| Formula | Symmetry | System | Functional | Electron affinity (EA) [eV] | expt. |
|---|---|---|---|---|---|
| cubic zinc sulfide (110) | - | 3.9 Å thick film | LDA | 3.56 | electron affinity 3.8 eV ((110) face, photoemission ionisation energy minus band gap) |
| Al2PAs (11-20) | No. 160 | 4.0 Å thick film | LDA | 3.88 | - |